Computed values

formula; space group; system; theory; result; measured
Na2TaBiO6; P4/mmm; under uniaxial strain of -2% in the [100] direction; PBE; volume 13 Å³/atom; -
demicheleite-(Br) (BiSBr); Pnma; +0.75% uniaxial strain along [010]; PBE+D3(BJ); computed smallest direct gap 1.965 eV; BiSBr (Pnma): smallest direct gap 2.03 eV (film, photothermal deflection spectroscopy)
LiAuTa2O6; R3; using the LiAgTa2O6 cell parameters; HSE03; computed smallest direct gap 2.815 eV; -
Sn2Cd2Se3Te; P4/mmm; -; PET-OMAD-S (machine-learned potential); "shear modulus (Hill average) 24.27 GPa; Young's modulus (Hill average) 63.37 GPa; elastic constant C11 117.3 GPa; elastic constant C12 26.99 GPa; elastic constant C13 23.52 GPa; elastic constant C33 106.5 GPa"; -
SnSSe; -; sheet; PBEsol; electron affinity 5.2 eV; -
half-Heusler TiPtGe; -; under uniaxial strain of +1.6% in the [001] direction; PBE; "lowest optical phonon at the zone centre (negative if imaginary) 185.3 cm⁻¹; mean electronic relative permittivity 19.97; long-wavelength refractive index (mean over directions) 4.469"; -
Ni3Cu3Sn2; Amm2; under biaxial strain of +3.6% in the (001) plane; PBEsol; "longest distance from Cu to its first shell of neighbours 3.044 Å; strain normal to the (001) plane -3.372 %"; -
ordered NiGe0.5Si0.5; Pmm2; -; PBEsol; "lattice constant a 3.072 Å; lattice constant b 3.309 Å; lattice constant c 14.24 Å; density 7.504 g/cm³; mean distance to the nearest neighbour 2.324 Å; shortest distance from Ge to its first shell of neighbours 2.371 Å"; -
ordered NiGe0.125Si0.875; Pm; -; r2SCAN; volume 12 Å³/atom; -
zinc blende ZnTe; -; -; WC; formation energy -0.3 eV/atom; formation enthalpy -120 kJ/mol, or -0.622 eV/atom (cubic)
PdCo2; P-3m1; -; PBEsol; volume 12 Å³/atom; -
ordered ZrS0.5Se1.5; P-3m1; P-3m1-ordered, unlike-pair fraction 12%; rev-vdW-DF2; volume 25 Å³/atom; -